Simulation summary

tetragonal SnHfO4 [No. 88]
functional: r²SCAN
remark: doubtful: the cell and its end members may not have kept one structure
energy of mixing ΔE_mix (reference states: HfO2 and SnO2, both in space group P42/nmc): -25.66 meV atom⁻¹

tetragonal AlCaSi [No. 129]
functional: N12
bulk modulus K: 62 GPa

CuZnCl3 [Cmc21]
functional: LDA
remark: doubtful: it includes the strain energy of another functional's geometry
E_f: -0.92 eV per atom

cubic InRhNiHf [No. 216], lattice fixed to that of HfRuRhIn
functional: HSE
wavenumber of the lowest-lying optical phonon at the Brillouin zone centre (negative if imaginary): 106.6 cm⁻¹

monoclinic Li2KPO3S [No. 8]
functional: SevenNet-l3i5 (machine-learned potential)
E_f: -1.96 eV per atom

Zn2CdHgS3Se [Amm2]
functional: Stillinger-Weber (force field)
mean atomic volume: 23.1 Å3/atom

pyrochlore V2Lu2O7, P = 3 GPa
functional: GGA-PBEsol
wavenumber of the lowest-lying optical phonon at the Brillouin zone centre (negative if imaginary): -311.2 cm⁻¹

CaPt3P [I4mm]
functional: GGA-PBEsol
stiffness matrix element C33: 288.1 GPa
stiffness matrix element C44: 60.09 GPa
polarization-averaged intraband plasma energy: 3.808 eV
ab-plane unscreened plasma frequency: 3.371 eV
free-carrier plasma energy in the c direction: 4.559 eV
directionally averaged resistivity–mean free path product: 13.78 10⁻¹⁶ Ω m²

tetragonal Ga2Ag2Y [No. 139]
functional: GGA-PBEsol
wavenumber of the lowest-lying optical phonon at the Brillouin zone centre (negative if imaginary): 70.88 cm⁻¹

Sc3AgZn3Si2 [P-62m]
functional: BEEF-vdW
computed Eg: 0.00 eV

GeBi4Te7 [P-3m1], +3% shear strain between [1-100] and [0001]
functional: BEEF-vdW
E(ε) − E(0): 1.581 meV atom⁻¹
tangential stress: 0.482 GPa

orthorhombic ZnMgTe2 [No. 26], (100) biaxial strain, ε = -1.2%
functional: GGA-PBEsol
remark: without LO-TO splitting
highest phonon wavenumber at q = 0 (without LO–TO splitting): 262 cm⁻¹

tetragonal Ru2VMg [No. 123]
functional: r²SCAN
basal-plane ρλ: 8.430 10⁻¹⁶ Ω m²
c-axis resistivity–mean free path product: 16.41 10⁻¹⁶ Ω m²

orthorhombic Ca2SiO4 [No. 70]
functional: r²SCAN+D4
mean atomic volume: 13.0 Å3/atom
lab value: Ca2SiO4 (P21/c): volume = 12.32 Å³/atom (diffraction)

Rb2AgNbO4 [I-42m], on the lattice of Rb2KNbO4
functional: r²SCAN
remark: without LO-TO splitting
highest phonon wavenumber at q = 0 (without LO–TO splitting): 782 cm⁻¹

BaSbAs [P21/m]
functional: HISS
computed Eg: 0.00 eV